First-principles data

With HSE06, with r2SCAN's spin-orbit correction, we obtain for InScTe3 (space group Cmc21, #36) a calculated band gap E_g in the photovoltaic cell of 0.90 eV.
Calculations on YZnAsO (space group P4/nmm) with HSE06, with r2SCAN's spin-orbit correction yield a calculated band gap E_g in the photovoltaic cell of 1.72 eV. Experiment gives it a band gap of 1.9 eV (optical).
Calculations on Sn2CdBeP4 (space group I-4, #82) (light: 520, lifetime: 1, gap: G0W0, bands: semilocal) with G0W0@r2SCAN, with r2SCAN's spin-orbit correction yield a calculated band gap E_g in the photovoltaic cell of 1.65 eV.
With G0W0@r2SCAN, without spin-orbit coupling, we obtain for LiSiB (space group P63mc) (light: 638, lifetime: 1, gap: G0W0, bands: semilocal) a calculated band gap E_g in the photovoltaic cell of 1.36 eV.